DFT results

crystal & space group & case & theory & remark & result & experiment \\
\hline
triclinic CrPtF$_6$ & P$\bar{1}$ & alternating spin-up and spin-down (100) planes & SOGGA & doubtful: it includes the strain energy of another functional's geometry & E − E(FM start) 167.9 meV per Cr atom & - \\
rhombohedral PbHg$_2$ZnTe$_4$ & R3m & - & PBEsol & - & ΔH$_f$ -0.2 eV atom⁻¹ & - \\
tetragonal Ru$_3$Ni$_2$Cu & P4mm & -1.5% isotropic strain within the (001) plane & r2SCAN & - & a 2.594 Å; unit-cell edge length c 10.92 Å; theoretical density 10.94 g/cm3; mean NN distance 2.542 Å; shortest Ni–neighbor distance in the first coordination shell 2.486 Å; maximum first-shell bond length around nickel 2.594 Å & - \\
cubic Lu$_3$TiO & Pm$\bar{3}$m & - & SevenNet-0 (machine-learned potential) & - & G$_H$ 40.58 GPa; aggregate Young's modulus Y (VRH) 103.6 GPa; elastic tensor component C$_{11}$ 155.5 GPa; elastic tensor component C$_{12}$ 38.21 GPa; elastic tensor component C$_{44}$ 31.60 GPa; highest Γ-point phonon frequency of the simulation cell 348.8 1/cm & - \\
Ba2SrTi3O9 & Amm2 & -1.5% biaxial strain in the (010) plane & PBEsol & - & hole effective mass (harmonic mean over directions) 1.186 m_0; strain-induced change in total energy 6.420 meV per atom; average in-plane normal stress (+ tensile, − compressive) -5.547 GPa & - \\
Co4Ni3Cu & P2/m & - & PBEsol & - & average DOS within approximately ±0.2 eV of the Fermi level 1.061 states/eV per atom; spin polarization near the Fermi level -70.05 %; maximum atom-resolved spin moment 1.689 μ_B & - \\
monoclinic CuWS$_4$ & P2/c & at a pressure of 2 GPa & PBEsol & - & mean atomic volume 16 Å^3/atom & - \\
orthorhombic ordered SrSe$_{0.25}$Te$_{0.75}$ & Cmmm & - & GLLB-SC & - & calculated smallest valence-to-conduction band gap at the same k-point 3.541 eV & - \\
rhombohedral GaBiSe$_2$ & R$\bar{3}$m & - & HSE06 & - & calculated band gap E$_g$ 0.0 eV & - \\
monoclinic Be$_2$Ge$_2$P$_3$As & C2 & - & PBEsol & - & transverse wave speed c$_T$ in a polycrystalline solid 4.019 km/s; Debye characteristic temperature from elastic data 506.2 K & - \\
rhombohedral CsNaHgBi & R3m & - & HSE06 & - & average DOS within approximately ±0.2 eV of the Fermi level 0.797 states/eV per atom & - \\
zinc-blende SiC & - & - & PBEsol & - & a 4.356 Å; theoretical density 3.222 g/cm3; mean NN distance 1.886 Å; shortest C–neighbor distance in the first coordination shell 1.886 Å; maximum first-shell bond length around carbon 1.886 Å & a = 4.35 Å (fcc), density 3.211 g/cm³ (3C) \\
monoclinic C$_5$H$_4$N$_2$O$_2$ & P2$_1$/m & uniaxial [010] strain of -1% & r2SCAN+D3(BJ) & doubtful & average electron effective mass 2.99 m_0 & - \\
Cu3N & Pm-3m & - & HSE06 & - & mean atomic volume 14 Å^3/atom & volume 13.87 Å³/atom (diffraction) \\
C8H10P2 & P21/c & - & r2SCAN+D3(BJ) & - & calculated smallest valence-to-conduction band gap at the same k-point 3.758 eV & - \\
cubic perovskite SrSnO$_3$ & - & +3% isotropic strain within the (111) plane & PBEsol & - & hole effective mass (harmonic mean over directions) 1.109 m_0; strain-induced change in total energy 20.82 meV per atom; average in-plane normal stress (+ tensile, − compressive) 8.222 GPa & - \\